Simulation summary

compound	space group	system	theory	remark	calculated direct gap Eg,dir [eV]	measured
hexagonal Ga2ScN3	P63mc	at the lattice parameters of Ga2AlN3	r²SCAN	-	3.163	-
K2VSbO6	Fm-3m	at 9 GPa	HSE	-	2.528	-
HfSiO4	I41/amd	+2.4% uniaxial strain along [100]	optB88-vdW	-	5.310	-
Al3PAs2	I-4m2	-	GW (G₀W₀@PBE)	-	2.508	-
trigonal GaAlN2	P3m1	-1.6% (10-10) biaxial strain	GGA-PBE	-	2.725	-
orthorhombic KAuS5	Ibam	+3.6% shear deformation between [010] and [001]	GGA-PBEsol	-	1.783	-
monoclinic InGaAlN3	Cc	+2.4% (100) biaxial strain, out-of-plane dimension fixed	HSE06@PBE	-	2.491	-
orthorhombic SnTeO4	Pnma	-	HSE06@PBE	-	2.751	-
Ba3Pb2O7	I4/mmm	-	GGA-PBEsol	-	0.821	-
monoclinic InGa3O6	Cm	-3% strain along the [100] axis, no transverse cell relaxation	GLLB-SC	-	4.003	In0.5Ga1.5O3 (alloy, monoclinic beta-Ga2O3 type (dominant), C2/m): band gap 4.55 eV (film)
cristobalite-type GeO2	P41212	-	HSE06@PBE	-	5.095	GeO2 (rutile, P42/mnm): band gap 4.68 eV (10 K, optical absorption)
orthorhombic AlB3N2As2	Pmm2	pressurized to 4 GPa	GW (G₀W₀@PBE)	-	0.977	-
tetragonal SrAl2TiO6	P4/mmm	at the lattice parameters of SrAl2ZrO6	HSE06+D3(BJ)-ATM	-	1.712	-
trigonal CdHgZn2S4	P3m1	+2% (10-10) biaxial strain, out-of-plane dimension fixed	HSE06@PBE	-	1.628	-
Mg2SiO4	Fd-3m	-	HSE	-	6.921	Mg2SiO4 (forsterite, Pnma): band gap 8.4 eV (single crystal)
rhombohedral Mg3ZnO4	R-3m	-3% (0001) biaxial strain	GGA-PBEsol	-	3.284	-
trigonal YLuAl2O6	P-3m1	-	HSE06@PBE	-	5.750	-
monoclinic CdHgCl2Br2	P21/m	-1.6% uniaxial deformation along [010]	vdW-DF2	-	2.292	-
orthorhombic Hf3ZrO8	Pmm2	-	HSE06@PBE	-	6.455	-
cubic perovskite BaGeO3	-	pressurized to 8 GPa	HSE	-	1.019	-
wurtzite MgO	P63mc	at 4.5 GPa	GW (G₀W₀@PBE)	-	5.886	MgO (Fm-3m) at ambient pressure: band gap 7.6 eV
BaSrHf2O6	P4/mmm	+3% biaxial strain in the (001) plane	GGA-PBEsol	-	3.603	-
zinc-blende SiGe	F-43m	-0.8% biaxial strain in the (110) plane	GW (G₀W₀@PBE)	-	2.649	-
tetragonal Sr2BiNbO6	P4/mmm	-	PBEsol+U	doubtful: the gap is so narrow that the bands may be crossed or inverted	0.517	-
tetragonal Au2ClBr	I41md	-3.6% (001) biaxial strain, out-of-plane dimension fixed	GGA-PBE	-	1.929	-
rhombohedral BiTaC2	R3m	-	PBEsol+D3(BJ)+SOC	-	0.904	-
KF	Fm-3m	at 8 GPa	GW (G₀W₀@PBE)	-	10.65	KF (Fm-3m) at ambient pressure: band gap 10.8 eV
SrCaNCl	R3m	+3.6% biaxial strain in the (0001) plane	HSE06@PBE	-	3.241	-
hexagonal Rb3Sb	-	-4.5% uniaxial deformation along [1-100]	PBE0@PBE	-	1.430	Rb3Sb (cubic, Li3Bi type, Fm-3m): band gap 1.0 eV (p-type)
alpha-PbO	-	-	vdW-DF-cx	-	1.984	smallest direct gap 2.84 eV (300 K, optical absorption)
Si	-	-	WC	-	2.542	smallest direct gap 3.5 eV (approximate value)
HfZr3O8	Pmm2	-	HSE06@PBE	-	6.282	-